How well do first-principles methods describe CsCu2Cl3 (Cmcm)?

### Volume
| source | value | notes |
|---|---|---|
| measured | 26.35 Å³/atom | diffraction |
| measured | 26.32 Å³/atom | diffraction |
| SevenNet-0 (machine-learned potential) | 27.07 Å³/atom | calculated |
| HSE06 | 28.2 Å³/atom | calculated |
| rev-vdW-DF2 | 25.83 Å³/atom | calculated |
| PET-OMat-S+D3(BJ) (machine-learned potential) | 25.25 Å³/atom | calculated |
| PET-OMAD-S (machine-learned potential) | 25.62 Å³/atom | calculated |
| PBEsol | 25.48 Å³/atom | calculated |
| PET-OMat-S (machine-learned potential) | 27.83 Å³/atom | calculated |
| PBE | 28.59 Å³/atom | calculated |
| r2SCAN+rVV10 | 24.46 Å³/atom | calculated |
| r2SCAN | 26.27 Å³/atom | calculated |
| HSEsol | 25.9 Å³/atom | calculated |
| SevenNet-l3i5 (machine-learned potential) | 27.29 Å³/atom | calculated |